First-principles data

| Formula | Space group | Case | lab value | Functional | Result |
|---|---|---|---|---|---|
| ordered Sn₀.₅Ge₀.₅O₂ | Cmmm | neutral point defect Fᵢ, 24 atoms/cell | - | PBEsol | theoretical largest Eg near the Fermi energy 1.054 eV; theoretical HOMO-LUMO gap 1.054 eV |
| ordered AlP₀.₅As₀.₅ | R3m | neutral point defect Vac_Al (next to 3 As and 1 P), 52 atoms/cell | - | LDA | theoretical largest Eg near the Fermi energy 0.946 eV; theoretical HOMO-LUMO gap 0.000 eV |
| InAl3O6 | R3 | neutral Al vacancy (site 1 of 3), 40-atom cell | - | WC | theoretical largest Eg near the Fermi energy 3.323 eV; theoretical HOMO-LUMO gap 0.000 eV |
| SnGeSSe₃ | - | point defect Al_Ge in a sheet, Al doping level: 25% | - | HSE06 | theoretical largest Eg near the Fermi energy 0.518 eV; maximum atom-resolved spin moment 0.117 Bohr magnetons |
| ordered AlSe₀.₅S₀.₅ | P6̄m2 | point defect P_S, 1 in every 8 substituted | - | HSE06 | theoretical largest Eg near the Fermi energy 1.138 eV; theoretical HOMO-LUMO gap 0.087 eV; maximum atom-resolved spin moment 0.218 Bohr magnetons |
| InGaAlN₃ | Cm | - | - | HSE06@PBE | theoretical largest Eg near the Fermi energy 2.024 eV; theoretical HOMO-LUMO gap 2.024 eV |
| cubic AlN | F4̄3m | point defect Ge_Al, 1 in every 27 substituted | undoped AlN (zinc blende, F-43m): band gap 5.34 eV (indirect) | HSE03 | theoretical largest Eg near the Fermi energy 4.232 eV; theoretical HOMO-LUMO gap 0.000 eV |
| Y2ScGaN4 | R-3m | Al substituting for Y, 1 in 8 | - | HSE06 | theoretical largest Eg near the Fermi energy 1.829 eV; theoretical HOMO-LUMO gap 1.829 eV |
| Ga6AsSb5 | Pmm2 | - | - | PBE0 | theoretical largest Eg near the Fermi energy 1.340 eV; theoretical HOMO-LUMO gap 1.340 eV |
| Zn₂GaAl₃O₈ | R3̄m | neutral point defect Zn_Al, 28 atoms/cell | - | HSE06 | theoretical largest Eg near the Fermi energy 3.798 eV; theoretical HOMO-LUMO gap 0.205 eV; total magnetic moment per cell 1 Bohr magnetons; maximum atom-resolved spin moment 0.174 Bohr magnetons |
| InGa₂Se₃ | - | two-dimensional crystal | - | LAK | theoretical largest Eg near the Fermi energy 2.589 eV; theoretical HOMO-LUMO gap 2.589 eV |
| MoSSe | P3m1 | - | MoSSe (P3m1): band gap 1.96 eV (film, 1 layer, 13 K, scanning tunnelling spectroscopy) | LAK | theoretical largest Eg near the Fermi energy 0.665 eV; theoretical HOMO-LUMO gap 0.665 eV |